DFT results

14H polytype of PbI₂, free-standing 2D crystal, 1-layer | r²SCAN+rVV10 | ionization energy: 6.6 eV
zinc-blende BeO, (110)-oriented surface, thickness t = 8.1 Å | PBEsol | computed smallest direct gap: 5.772 eV; vs experiment: bulk BeO (wurtzite, P63mc): band gap 10.6 eV
K5H4F (space group Immm), (100) surface, 5.9 Å film | PBEsol | ionization energy: 3.4 eV
LuO₂ (space group C2/m, No. 12), (010)-oriented surface, thickness t = 3.6 Å | optB88-vdW | ionization energy: 5.0 eV